Co2B2O5 (P-1): theory against experiment

Volume. Calculations give 9.92 Å³/atom with DFT-PBE, 9.74 Å³/atom with r²SCAN+U, 9.63 Å³/atom with r²SCAN+U+rVV10 and 9.64 Å³/atom with DFT-r2SCAN. In the lab it is 9.05 Å³/atom (diffraction) and 9.73 Å³/atom (diffraction).

Néel temperature. Calculations give 28 K with r²SCAN+U. Measurements give 45 K (by magnetisation and heat capacity, on a single crystal).